Computed values

rock-salt AgF (Fm-3m), +2.4% uniaxial strain along [001], other dimensions held / revPBE / calculated band gap 0.00 eV [expt.: unstrained AgF (rocksalt, Fm-3m): band gap 2.8 eV (indirect)]
Cd4O7RbV (No. 186) / PBE+U / mean atomic volume 15.4 Å³/atom
rock-salt MgSe (Fm-3m), +1.5% uniaxial strain along [110] / r2SCAN meta-GGA / calculated band gap 2.32 eV [expt.: unstrained MgSe (zinc blende, F-43m): band gap 4.05 eV (300 K)]
BiO6Sc2Ti (No. 155) / PW91 / maximum local spin moment 0.340 Bohr magnetons
Nb2S7SeW2 (No. 156), under uniaxial strain of -1.5% in the [1-100] direction / PBE+D3(BJ) / strain energy per atom 2.555 meV per atom / uniaxial tensile stress (negative in compression) -2.873 GPa
Hf2S10TiZr2 (No. 166) / SevenNet-l3i5 (machine-learned potential) / elastic stiffness c44 28.23 GPa
HfZrBr3Cl3 (P31m), at 2 GPa / PBE+D3(BJ) / mean atomic volume 25.8 Å³/atom
CuRh (No. 8) / r2SCAN meta-GGA / density of states N(E) averaged over approximately E_F ± 0.4 eV 0.987 states/eV per atom
Ba3Cr2O8 (R-3m) / DFT (PBE) / magnetic moment per atom 0.15 μ_B/atom
Cd3Mg3S5Te (P3m1), +4.5% shear strain between [0001] and [1-100] / DFT (PBEsol) (remark: doubtful) / calculated band gap 0.17 eV
BaBiLi (No. 189), under uniaxial strain of +1% in the [0001] direction / HSE06@PBE / calculated E_g (direct) 1.081 eV
LaTaO4 (Cmc21) / DFT-LDA / lattice constant a 3.922 Å / b-axis lattice constant 14.45 Å / lattice constant c 5.560 Å / density ρ 8.094 g/cm^3 / average nearest-neighbor distance 2.006 Å / d_min(La–first shell) 2.346 Å [expt.: a = 3.948, b = 14.688, c = 5.679 Å (diffraction, on the paper's own axes)]